crystal  symmetry  theory  remark  result  experiment
La2CrTcO8  P-1  PBE+U  -  ΔHf -2.64 eV per atom  -
NH4HPCl3  P21, #4  r²SCAN+D4  -  magnetic moment 0.00 μ_B/atom  -
MoO2Cl2  Fmm2, #42  r²SCAN+rVV10  -  magnetic moment 0.00 μ_B/atom  -
CsAlGeSi4  P42/mmc  r²SCAN  -  incompressibility 62 GPa  -
Ti6Co16Si7  Fm-3m  r²SCAN  -  ΔHf -0.53 eV per atom  -
Mn2SiO4  I-42m  r²SCAN+U  -  maximum local magnetic moment 4.10 Bohr magnetons; magnetisation μ0M 0.00 T; energy of the lowest non-ferromagnetic order relative to the ferromagnetic state -50.9 meV per magnetic atom  Mn2SiO4 (tephroite, Pnma): ordered moment 2.56 μB (single crystal, for Mn, 20 K, M1 site, antiferromagnetic component, in applied magnetic field, polarized neutron diffraction)
TiTaNi  Fddd  GGA-PBE  -  ΔHf -0.26 eV per atom  -
ZnBeO2  Pna21  GGA-PBE  -  magnetic moment 0.00 μ_B/atom  -
Be6B2O9  C2, #5  r²SCAN  -  calculated minimum direct energy gap 7.47 eV  -
Lu2CaO4  Cmcm, #63  HSE06  -  average volume per atom 13.4 Å3/atom  Lu2CaO4 (Pnma): volume 13.29 Å³/atom (diffraction)
Ta2Hf2O9  P21/c, #14  r²SCAN  -  magnetic moment 0.00 μ_B/atom  -
NiCuF6  R-3, #148  r²SCAN+rVV10  the magnetic order is undecided  magnetic moment 0.12 μ_B/atom  -
K2NiF4-type Ca2GeO4  -  AFQMC on the volume (with the RPA's size correction and r²SCAN's curve)  -  auxiliary-field QMC bulk modulus B 157 GPa; volume from auxiliary-field quantum Monte Carlo 11.69 Å3/atom  Ca2GeO4 (Pnma): volume 14.46 Å³/atom (295 K, diffraction)
ThHoAsSe  P4/mmm, #123  r²SCAN  -  shear modulus 45.7 GPa; E 119 GPa  -
PCl4  P-421m, #113  r²SCAN+D4  -  calculated minimum direct energy gap 2.52 eV  -
Ba3Al2Si3  P-62m  GGA-PBE  -  average volume per atom 30.5 Å3/atom  -